| Compound | Space group | System | Method | Remark | Result | experimental value |
|---|---|---|---|---|---|---|
| MnGaGe | P4/nmm | silicon substitutional on germanium, 1 out of 8 | DFT-r2SCAN | doubtful: the cells may be in different spin or electronic states, so their differences needn't come from the stated change | average DOS within approximately ±0.4 eV of the Fermi level 0.418 states/eV per atom; degree of spin polarisation around EF 20.86 %; total magnetic moment per cell 19.66 μB; largest local spin magnetic moment μ_spin 2.857 μB | - |
| Mo2ReSSe5 | Cm | two-dimensional crystal, 2-layer-thick film | HSE06+D3(BJ) | - | average DOS within approximately ±0.2 eV of the Fermi level 0.432 states/eV per atom | - |
| KP2BiS6 | P2_1 | - | HISS | - | computed largest gap near EF 3.520 eV; computed energy of the lowest unoccupied state relative to the highest occupied state 3.520 eV | band gap 2.3 eV (powder, 295 K, UV-vis diffuse reflectance) |
| HfCrS2Te2 | P2/m | two-dimensional crystal, 1L | DFT-HSE06 | - | computed energy gap 0.00 eV | - |
| Ag4Au4Al | Cm | - | AM05 | - | average DOS within approximately ±0.4 eV of the Fermi level 0.297 states/eV per atom | - |
| Ta3NbN4O4 | Cm | - | WC | doubtful: it includes the strain energy of another functional's geometry | mixing enthalpy with respect to C2/m TaNO and C2/m NbNO 3.457 meV per atom | - |
| LiZnCl3 | C2/m | neutral vacancy on the zinc sublattice, pure-element reservoirs, 30-atom supercell | rVV10 | - | defect formation enthalpy ΔHf 5.28 eV | - |
| Pt5NiP | P4/mmm | - | DFT-PBEsol | not the ground state; doubtful | average DOS within approximately ±0.4 eV of the Fermi level 1.176 states/eV per atom | - |
| BaNi2Si | P6_3/mmc | - | DFT-PBEsol | - | average DOS within approximately ±0.4 eV of the Fermi level 0.691 states/eV per atom | - |
| Ba4As2O | I4mm | (100) surface plane, 12.6-Å-thick slab | DFT-HSE06 | - | computed energy gap 0.28 eV | - |
| Ba2GeNAs | P2_1/m | (010) surface plane, 4.2-Å-thick slab | DFT-r2SCAN | - | ionization energy 3.01 eV | - |
| YScCu2O4 | P-3m1 | (11-20) surface plane, 8.4-Å-thick slab | HISS | - | computed lowest direct bandgap 3.889 eV | - |